Calculations on Sr<sub>2</sub>CrWO<sub>6</sub> in I4/m, No. 87 with r2SCAN+U yield a calculated electronic band gap of 1.0 eV. With r2SCAN+rVV10, we obtain for BaFeF<sub>4</sub> in Cmc2<sub>1</sub>, No. 36 an average volume per atom of 15 Å3/atom. Experimentally, BaFeF4 (Cmc21) has a volume of 15.33 Å³/atom (diffraction). Calculations on LaIr<sub>3</sub>B<sub>2</sub> in P6/mmm, No. 191 (compare: mixture) with RPBE yield a RPBE equilibrium volume of 14.27 Å3/atom and a RPBE formation energy of -0.630 eV per atom. In the lab, LaIr3B2 (P6/mmm) shows a volume of 13.82 Å³/atom (diffraction). Calculations on RbAl3TeO8 in R-3m with r2SCAN+rVV10 yield a mass density of 3.58 g/cm³, an energy relative to competing phases of 122 meV/atom and a cohesive energy (E<sub>coh</sub>) of 5.32 eV per atom.